Simulation summary

Task: estimate the the study of a defect (r2SCAN+rVV10, against HSE06's band edges) result for an interstitial nickel atom in monoclinic Ag2HgGeTe2S2 (space group C2).
Answer: ΔE_f of the defect at midgap under optimal growth conditions for its formation 1.29 eV and energy to form the interstitial from its elemental reservoir at a mid-gap Fermi level 0.71 eV

Task: estimate the r2SCAN meta-GGA result for triclinic Ag16Hg7Ge8NbS32 (space group P1).
Answer: crystal density 5.40 g cm⁻³, energy relative to the most stable decomposition products 39 meV atom⁻¹ and cohesive energy of the solid 3.13 eV/atom

Task: estimate the r2SCAN meta-GGA result for trigonal BaAlSiH (space group P3m1).
Answer: magnetization M 0.00 Bohr magnetons per atom

Q: What does the study of doping limits (r2SCAN, against HSE06's band edges) give for cubic Sc2O3 (space group Ia-3)?
A: The n-type doping limit below the conduction band minimum is -0.29 eV and the p-type Fermi-level pinning energy above the valence-band maximum is 0.75 eV.

Task: estimate the r2SCAN meta-GGA result for monoclinic Ti5NbC3 (space group C2/m) (NSP calculation).
Answer: formation energy from the elements -0.70 eV/atom

Q: What does r2SCAN meta-GGA give for the monoclinic Pd7Te3(001) surface (space group C2/m)?
A: The surface energy γ is 0.62 J/m².

Task: estimate the r2SCAN meta-GGA result for monoclinic AlMoO3 (space group P2_1/m).
Answer: shear modulus G 73 GPa and elastic modulus (E) 189 GPa

Task: estimate the r2SCAN+U+rVV10 result for W3O8 (space group Pbam).
Answer: mean atomic volume 12.6 A^3/atom

Task: estimate the r2SCAN+U+rVV10 result for monoclinic Na2Ni3O5 (space group C2/m).
Answer: crystal density 5.21 g cm⁻³, energy relative to the most stable decomposition products 26 meV atom⁻¹ and DOS(E_F) 0.26 per eV per atom

Q: What does r2SCAN meta-GGA give for the triclinic MgZnB2O5(10-2) surface (space group P-1)?
A: The ionization potential (IP) is 6.23 eV.

Task: estimate the r2SCAN meta-GGA result for monoclinic MgPt2Si2 (space group C2/m).
Answer: lowest antisite pair formation energy 1.97 eV

Task: estimate the r2SCAN meta-GGA result for ZrMnAl (space group Amm2).
Answer: formation energy from the elements -0.42 eV/atom

Task: estimate the r2SCAN meta-GGA result for tetragonal MnCu12Ga3 (space group P4/mmm).
Answer: mean atomic volume 12.2 A^3/atom

Q: What does HSE06, as a correction to r2SCAN+rVV10 give for the cubic CoAl2O4(110) surface (space group Fd-3m)?
A: The ionization energy (HSE06) is 6.59 eV and the EA (HSE06) is 1.50 eV.

Task: estimate the r2SCAN meta-GGA result for orthorhombic Pd9Si2 (space group Pnma).
Answer: bulk modulus B 178 GPa

Task: estimate the r2SCAN meta-GGA result for orthorhombic Pr2Zr3O8Cl2 (space group Pbcn).
Answer: formation energy from the elements -3.49 eV/atom

Q: What does r2SCAN+rVV10 give for the tetragonal Ag3SbSe4(110) surface (space group I-42m)?
A: The surface energy γ is 0.40 J/m².

Q: What does r2SCAN meta-GGA give for the (111) surface of Sc4Co3Ru (space group Im-3m)?
A: The surface energy γ is 2.08 J/m².

Task: estimate the r2SCAN meta-GGA result for the tetragonal ScMn2Pt9(111) surface (space group P4/mmm).
Answer: electron work function 4.72 eV

Q: What does r2SCAN meta-GGA give for rhombohedral Mg2SiO4 (space group R-3) (NSP calculation)?
A: The theoretical minimum direct band gap is 5.01 eV.
In experiments on Mg2SiO4 (Pnma), the optical gap is 8.4 eV (optical absorption and reflectivity).

Q: What does r2SCAN+rVV10 give for hexagonal VSe2 (space group P6_3/mmc) (NSP calculation)?
A: The formation energy from the elements is -0.80 eV/atom.

Task: estimate the r2SCAN meta-GGA result for the c-Zr3N4(411) surface (remark: may be polar).
Answer: surface energy γ 2.24 J/m²

Task: estimate the HSEsol result for triclinic K8Ag8Bi7RhCl40 (space group P-1).
Answer: theoretical band gap including spin-orbit coupling 2.69 eV, crystal density 3.64 g cm⁻³ and energy relative to the most stable decomposition products 19 meV atom⁻¹

Task: estimate the r2SCAN meta-GGA result for the (100) surface of TmRuZn (space group Pnma).
Answer: surface energy γ 1.62 J/m²